Simulation summary

In5GaTe2Se4 [#156] | PBE+D3(BJ) | unit-cell parameter a 4.094 Å | c 25.02 Å | density 5.556 g/cc | ⟨dNN⟩ 2.697 Å | shortest bond length from Te to its first coordination sphere 2.812 Å | largest Te–ligand distance in the first coordination shell 2.815 Å
NaLiGa8 [#12] | GGA-PBEsol (remark: doubtful) | unit-cell parameter a 11.95 Å
CoCuAl [#216], under biaxial strain of +1% in the (111) plane | GGA-PBE | unit-cell parameter a 5.552 Å | density 5.804 g/cc | ⟨dNN⟩ 2.395 Å | shortest bond length from Cu to its first coordination sphere 2.392 Å | largest Cu–ligand distance in the first coordination shell 2.408 Å | (111) out-of-plane strain -1.761 %
SrHfO3 [#127], under biaxial strain of -1.5% in the (110) plane | GGA-PBEsol | unit-cell parameter a 5.699 Å | c 4.079 Å | density 7.876 g/cc | ⟨dNN⟩ 2.156 Å | shortest bond length from O to its first coordination sphere 2.039 Å | largest O–ligand distance in the first coordination shell 2.083 Å [experiment: unstrained SrHfO3 (perovskite): density = 7.74 g/cm³ (from unit-cell volume)]
CaC2-type BaO2 | GGA-PBEsol | unit-cell parameter a 3.773 Å | c 6.752 Å | density 5.849 g/cc | ⟨dNN⟩ 1.864 Å [experiment: a = 5.351 Å (tetragonal), density = 5.43 g/cm³ (tetragonal)]
CaMn2Ge2 [#139] | GGA-PBE | unit-cell parameter a 3.998 Å | c 11.00 Å | density 5.576 g/cc | ⟨dNN⟩ 2.575 Å [experiment: a = 4.153, c = 10.864 Å (270 K, neutron powder diffraction)]
Zr2N2ClBr [#25] | PBE+D3(BJ) | unit-cell parameter a 3.566 Å | unit-cell parameter b 4.116 Å | c 8.372 Å | density 4.404 g/cc | ⟨dNN⟩ 2.321 Å | shortest bond length from N to its first coordination sphere 2.140 Å
delta-WN [#187], under biaxial strain of -1.2% in the (0001) plane | GGA-PBE | unit-cell parameter a 2.837 Å | c 2.937 Å | density 16.05 g/cc | ⟨dNN⟩ 2.200 Å | shortest bond length from W to its first coordination sphere 2.200 Å | largest W–ligand distance in the first coordination shell 2.200 Å [experiment: unstrained WN (delta, hexagonal, P-6m2): a = 2.893, c = 2.826 Å; unstrained WN (hexagonal, P-6m2): density = 15940 kg/m³]